DFT results

crystal	space group	case	method	result	lab value
HfTiCN	P3m1	-	DFT (PBEsol)	density of states N(E) averaged over approximately EF ± 0.2 eV 0.567 states/eV per atom; average Fermi velocity 3.239 10⁵ m/s; VRH shear modulus G 69.58 GPa; VRH-averaged elastic modulus E 190.0 GPa; elastic modulus C11 432.7 GPa; elastic modulus C12 145.1 GPa	-
BV₂	P3̄m1, trigonal	lattice fixed to that of CV₂	r2SCAN meta-GGA	density of states N(E) averaged over approximately EF ± 0.2 eV 0.608 states/eV per atom; average Fermi velocity 3.743 10⁵ m/s; isotropically averaged Drude plasma energy 4.765 eV; ab-plane unscreened plasma frequency 5.304 eV; intraband plasma energy for polarisation parallel to the c axis 3.441 eV; directionally averaged resistivity–mean free path product 8.775 10⁻¹⁶ Ω m²	-
omega-titanium	-	-	DFT (PBE)	density of states N(E) averaged over approximately EF ± 0.2 eV 0.984 states/eV per atom; average Fermi velocity 2.200 10⁵ m/s	-
TaSiB₂	R3̄m, rhombohedral	-	DFT (PBEsol)	density of states N(E) averaged over approximately EF ± 0.2 eV 0.505 states/eV per atom; average Fermi velocity 5.585 10⁵ m/s; isotropically averaged Drude plasma energy 6.662 eV; ab-plane unscreened plasma frequency 6.405 eV; intraband plasma energy for polarisation parallel to the c axis 7.150 eV; directionally averaged resistivity–mean free path product 7.261 10⁻¹⁶ Ω m²	-
B2 nickel monoaluminide	-	-	DFT (PBEsol)	density of states N(E) averaged over approximately EF ± 0.2 eV 0.414 states/eV per atom; average Fermi velocity 7.350 10⁵ m/s; VRH shear modulus G 77.81 GPa; VRH-averaged elastic modulus E 203.0 GPa; elastic modulus C11 221.8 GPa; elastic modulus C12 149.1 GPa	shear modulus 71.5 GPa (B2, 298 K), Young's modulus 190 GPa, C11 212 GPa, C12 143.2 GPa (single crystal)
TiP-type ZrAs	P63/mmc	at 4 GPa	r2SCAN+SOC	density of states N(E) averaged over approximately EF ± 0.2 eV 0.303 states/eV per atom	-
CuS	P63/mmc	-	DFT (PBE)	density of states N(E) averaged over approximately EF ± 0.2 eV 0.756 states/eV per atom; average Fermi velocity 4.391 10⁵ m/s	-
Zr₂HfC₃	I4/mmm, tetragonal	-	optB88-vdW	density of states N(E) averaged over approximately EF ± 0.2 eV 0.138 states/eV per atom	-
Nb	Im-3m	-	DFT (PBEsol)	density of states N(E) averaged over approximately EF ± 0.2 eV 1.478 states/eV per atom; average Fermi velocity 5.744 10⁵ m/s	-
SrPd₂Si₂	I4/mmm, tetragonal	lattice fixed to that of SrAg₂Si₂	DFT-LDA	density of states N(E) averaged over approximately EF ± 0.2 eV 0.536 states/eV per atom	-
tin monoarsenide	I4mm, tetragonal	lattice fixed to that of SnP	DFT (PBEsol)	density of states N(E) averaged over approximately EF ± 0.2 eV 0.240 states/eV per atom; average Fermi velocity 14.47 10⁵ m/s; isotropically averaged Drude plasma energy 7.858 eV; ab-plane unscreened plasma frequency 9.192 eV; intraband plasma energy for polarisation parallel to the c axis 4.031 eV; directionally averaged resistivity–mean free path product 11.96 10⁻¹⁶ Ω m²	-
rock salt zirconium(IV) carbide	-	-	DFT (PBE)	density of states N(E) averaged over approximately EF ± 0.2 eV 0.154 states/eV per atom; average Fermi velocity 5.606 10⁵ m/s; isotropically averaged Drude plasma energy 3.137 eV; directionally averaged resistivity–mean free path product 31.66 10⁻¹⁶ Ω m²	-
CaPd₂Si₂	I4/mmm, tetragonal	lattice fixed to that of CaNi₂Si₂	r2SCAN meta-GGA	density of states N(E) averaged over approximately EF ± 0.2 eV 0.494 states/eV per atom; isotropically averaged Drude plasma energy 4.956 eV; ab-plane unscreened plasma frequency 4.632 eV; intraband plasma energy for polarisation parallel to the c axis 5.547 eV; directionally averaged resistivity–mean free path product 11.66 10⁻¹⁶ Ω m²; basal-plane resistivity scaling figure of merit (ρ0λ) 12.17 10⁻¹⁶ Ω m²	-
WNbMo₂	P2/m, monoclinic	-	DFT (PBE)	density of states N(E) averaged over approximately EF ± 0.2 eV 0.469 states/eV per atom; average Fermi velocity 7.329 10⁵ m/s	-
TiW₂N₃	P6̄m2, hexagonal	-	r2SCAN meta-GGA	density of states N(E) averaged over approximately EF ± 0.2 eV 0.356 states/eV per atom; isotropically averaged Drude plasma energy 4.172 eV; ab-plane unscreened plasma frequency 4.600 eV; intraband plasma energy for polarisation parallel to the c axis 3.146 eV; directionally averaged resistivity–mean free path product 12.48 10⁻¹⁶ Ω m²; basal-plane resistivity scaling figure of merit (ρ0λ) 10.73 10⁻¹⁶ Ω m²	-
TiAlN₂	P4/nmm, tetragonal	-	DFT (PBE)	density of states N(E) averaged over approximately EF ± 0.2 eV 0.193 states/eV per atom	-